Computed values

Ag1 Cs3 Ga1 Sb3 Zn1 in P6̄2c by HSE06+D3 => formation energy from the elements -0.41 eV per atom
scandium orthoborate in C2/c by r2SCAN => formation energy from the elements -3.25 eV per atom
S4 Sc2 Sn1 in Fd3̄m by HSE06 => formation energy from the elements -1.58 eV per atom
barium selenite in R3c by r2SCAN => formation energy from the elements -1.99 eV per atom; vs measured: BaSeO3 (P21/m): formation enthalpy = -1041 kJ/mol
α-nitrogen(III) fluoride by rev-vdW-DF2 => formation energy from the elements -0.53 eV per atom
Ge1 O4 S1 in Pnma by r²SCAN+rVV10 => formation energy from the elements -1.39 eV per atom
tetraphosphorus triselenide in R3m by r2SCAN => formation energy from the elements -0.07 eV per atom
Ge3 Sb2 Zn1 in P4̄2₁m by r2SCAN => formation energy from the elements 0.07 eV per atom
Mo1 Se1 Te1 in R3m by vdW-DF-cx => formation energy from the elements -0.46 eV per atom
Pt1 Te5 in P3̄m1 by r²SCAN+D4 => formation energy from the elements -0.15 eV per atom
O6 Ta2 Tl3 in P6₃/mcm by r²SCAN+rVV10 => formation energy from the elements -2.15 eV per atom
Hg1 S1 Sn1 in P2₁/m by r²SCAN+rVV10 => formation energy from the elements -0.26 eV per atom
B12 Ta3 W2 in R3̄m by r2SCAN => formation energy from the elements -0.45 eV per atom
Y3ScO6 in R-3 by HSE06 => formation energy from the elements -3.73 eV per atom
As1 C12 Ca2 in P3̄m1 by r2SCAN => formation energy from the elements -0.28 eV per atom
Al2 Ir1 Mg1 in P4₂/mnm by HSE06 => formation energy from the elements -0.72 eV per atom
O6 Sn2 Zr1 in P4₂/mnm by PBEsol => formation energy from the elements -2.27 eV per atom
SrBeI4 in I41/amd by r²SCAN+rVV10 => formation energy from the elements -1.24 eV per atom
Rb2Na2Sn2Sb2BrCl in R3m by HSE06+D3 => formation energy from the elements -0.98 eV per atom
trimagnesium diarsenide in P4₂/nmc by r²SCAN+rVV10 => formation energy from the elements -0.76 eV per atom; vs measured: Mg3As2 (phase not stated): formation enthalpy = -371.5 kJ/mol (298 K)
Ge1 Li1 N1 O3 Zn2 in Pmn2₁ by HSE06 => formation energy from the elements -1.36 eV per atom
O8 Sn3 Zr1 in P2 by r2SCAN => formation energy from the elements -2.30 eV per atom
As1 Ge1 Ta1 in P4/nmm by PBEsol => formation energy from the elements -0.43 eV per atom
bismuth scandium oxide in R3c by r²SCAN+rVV10 => formation energy from the elements -2.61 eV per atom